Computed values

compound & symmetry & method & remark & result & expt. \\
\hline
B4C & Cm & RPBE & - & a-axis lattice constant 8.828 Å; cell length b 5.637 Å; length of lattice vector c 5.088 Å; unit-cell angle β 118.87 deg & - \\
RhAs3 & Im-3 & AM05 & - & a-axis lattice constant 8.446 Å & a = 8.443 Å (skutterudite, 298 K) \\
B33 ZrNi & Cmcm & PBEsol & - & a-axis lattice constant 3.256 Å; cell length b 9.875 Å; length of lattice vector c 4.019 Å & a = 3.262, b = 9.972, c = 4.103 Å (orthorhombic Cmcm, 300 K, powder XRD, on the paper's own axes) \\
orthopyroxene MnGeO3 & - & HSE06+D3 & D3 may have made this false & a-axis lattice constant 5.436 Å; cell length b 19.200 Å; length of lattice vector c 9.184 Å & a = 5.437, b = 19.245, c = 9.228 Å (diffraction, on the paper's own axes) \\
Ti5BaO11 & P2_1/c & PBE0 & - & a-axis lattice constant 7.526 Å; cell length b 14.056 Å; length of lattice vector c 9.933 Å; unit-cell angle β 130.31 deg & - \\
IrHo & Pm-3m & SCAN & - & a-axis lattice constant 3.363 Å & a = 3.383 Å (CsCl type) \\
DyFeO3 & Pnma & PBE & - & a-axis lattice constant 5.658 Å; cell length b 7.636 Å; length of lattice vector c 5.282 Å & a = 5.596, b = 7.629, c = 5.301 Å (293 K, diffraction, on the paper's own axes) \\
spinel WNa2O4 & - & r2SCAN0 & - & a-axis lattice constant 9.051 Å & a = 9.13 Å (spinel, 298 K) \\
Ti3SiC2 & P6_3/mmc & B3LYP & - & a-axis lattice constant 3.085 Å; length of lattice vector c 17.697 Å & a = 3.066 Å (powder, X-ray diffraction) \\
CsSbS2 & P2_1/c & HSEsol & - & a-axis lattice constant 7.569 Å; cell length b 9.814 Å; length of lattice vector c 7.012 Å; unit-cell angle β 101.59 deg & a = 7.715, c = 7.059 Å (structure determination, on the paper's own axes) \\
Sr2Si5N8 & Pmn21 & PBEsol & - & a-axis lattice constant 5.704 Å; cell length b 6.830 Å; length of lattice vector c 9.340 Å & - \\
Rh3Nb & Pm-3m & HSE06+D3 & - & a-axis lattice constant 3.799 Å & a = 3.865 Å (L1_2) \\